Calculated properties

crystal; space group; case; measured; method; polycrystalline longitudinal elastic wave velocity vl [km/s]; vt (polycrystal) [km/s]; elastic Debye temperature θD [K]
B2 ZrZn; -; -; -; PET-OMat-S (machine-learned potential); 4.722; 2.345; 295.6
antifluorite magnesium germanide; Fm-3m, #225; -; Debye temperature 492 K (from elastic constants measured by sound velocities at 80-300 K); DFT (PBEsol); 5.963; 3.750; 442.1
wurtzite Si0.5Ge0.5; P6_3mc, #186; -; -; GFN1-xTB (tight binding); 5.913; 3.244; 377.7
vacancy-ordered double perovskite cesium hexachlorostannate; Fm-3m, #225; -; -; MACE-MPA-0 (machine-learned potential); 2.318; 1.374; 139.0
Pd3Hg; Pm-3m; -; -; MACE-MPA-0 (machine-learned potential); 3.624; 1.655; 217.0
cubic SrNbO3; Pm-3m, #221; at the lattice parameters of SrFeO3; -; PET-OMat-S (machine-learned potential); 8.249; 3.765; 553.6
cubic VPd3; Pm-3m, #221; -; VPd3 (I4/mmm): longitudinal speed of sound 5.14 km/s (by ultrasonic measurement, on a polycrystal), transverse speed of sound 2.66 km/s (by ultrasonic measurement, on a polycrystal); DFT (PBEsol); 5.609; 2.996; 412.2
cubic Cd3In; Pm-3m, #221; at the lattice parameters of Ag3In; -; PET-OMat-S (machine-learned potential); 4.115; 1.615; 204.3
B2 LaHg; -; -; -; PET-MAD-S 1.6 (machine-learned potential); 2.719; 1.238; 134.2
cubic Ir3Pt; Pm-3m, #221; -; -; MACE-MPA-0 (machine-learned potential); 5.255; 2.803; 381.5
tetragonal CuZnO2; P-4m2, #115; -; -; DFT (PBEsol); 5.612; 2.222; 332.5
cubic niobium phosphide; Fm-3m, #225; -; -; MACE-MPA-0 (machine-learned potential); 5.962; 3.376; 451.3
B2 CoAl; Pm-3m; -; Debye temperature 630 K (calorimetric, adiabatic low-temperature calorimetry); EAM (force field); 5.613; 2.358; 337.1
B2 LiMg; -; -; -; PET-MAD-S 1.6 (machine-learned potential); 6.027; 3.432; 417.1
WO3; Pm-3m; on the lattice of ReO3; unstrained WO3 (phase not stated): Debye temperature 380 K (1 to 55 K, calorimetric, heat capacity); PET-MAD-S 1.6 (machine-learned potential); 7.774; 4.168; 587.2
cubic lead fluoride; Fm-3m, #225; -; longitudinal speed of sound 3.431 km/s (fluorite, single crystal, 300 K, Hill average of single-crystal constants, ultrasonic pulse), transverse speed of sound 1.7 km/s (fluorite, single crystal, 298 K, Hill average of single-crystal constants, resonance), Debye temperature 225 K (cubic, single crystal); MACE-MPA-0 (machine-learned potential); 3.572; 1.808; 229.8